DFT results

According to r2SCAN, at 300 K with vibrations, barringerite (diiron phosphide) has a mean atomic volume of 11.1 Å³ per atom. Measurements on it find a volume of 11.46 Å³/atom (295 K, diffraction).